{"formula": "YCu2In", "sg": "P63/mmc", "case": "compare: mixture", "xc": "LDA against the same mixture", "LDA energy relative to the mixture of competing phases [meV per atom]": 40}
{"formula": "LiMoO6P", "sg": "#1", "xc": "r2SCAN", "average volume per atom [Å³/atom]": 13.3, "expt.": "LiMoO6P (P21/c): volume 12.47 Å³/atom (293 K, diffraction)"}